Calculated properties

DFT-PBEsol predicts that a neutral H interstitial in BC2As in Pmm2 (under +1% of biaxial strain in the (100) plane, 32-atom cell) has a maximum displacement of a host atom from its unrelaxed position of 0.558 Å. As measured, MgSiAs2 (I-42d) has a = 5.908, c = 10.6 Å. DFT-PBEsol predicts that chalcopyrite MgSiAs2 in No. 122 has a calculated density of 3.591 g/cm³, a mean nearest-neighbour (NN) spacing of 2.425 Å, a lattice parameter a of 5.936 Å, a lattice parameter c of 10.62 Å and an avg. distance from Mg to its 4 NNs of 2.618 Å. PET-OMat-S (machine-learned potential) predicts that WGeSi in No. 107 has an average volume per atom of 14.5 Å3/atom. DFT (r2SCAN) gives the (001) surface plane of α-SrSi2 (4.9 Å slab) a γ_surf of 0.90 J/m². GFN1-xTB (tight binding) predicts that InGa2P2As in No. 44 has an average volume per atom of 23.6 Å3/atom. hybrid DFT (HSE06) predicts that a neutral As-site vacancy in zinc blende GaAs in No. 216 (supercell size: 32 atoms) (remark: doubtful: the k-mesh, or the interpolation on it, may be too coarse) has a total magnetization of the cell of 0.500 Bohr magnetons and a largest local magnetic moment (spin contribution) of 0.038 Bohr magnetons. DFT-PBEsol predicts that the (10-10) surface plane of tungsten nitride (WN) in No. 186 (5.0 Å slab) (remark: doubtful) has a mean density of states in a window of roughly ±0.4 eV centred on E_F of 0.794 states/eV per atom. DFT (LDA) predicts that a freestanding sheet of Hf2TaS2Se4 in No. 8 (2-layer slab) has a mean density of states in a window of roughly ±0.2 eV centred on E_F of 0.315 states/eV per atom. DFT-PBE predicts that Si at the N position (next to 2 Ge and 1 Sn) in Sn3Ge3N8 in No. 174 (with 6.25% silicon) has a total magnetization of the cell of 0.926 Bohr magnetons and a largest local magnetic moment (spin contribution) of 0.200 Bohr magnetons. DFT (LDA) predicts that Ni at the Si position in α-WSi2 (10% Ni-doped, under -3.6% (001) epitaxial strain) has a mean density of states in a window of roughly ±0.4 eV centred on E_F of 0.357 states/eV per atom. DFT-PBEsol gives InGa3As3Sb in Cm a ΔE_f of -0.20 eV/atom. PET-OMat-S (machine-learned potential) gives the neutral H interstitial in rock salt PbSe in No. 225 (32-atom supercell, Se-rich conditions) a defect formation energy of 1.14 eV.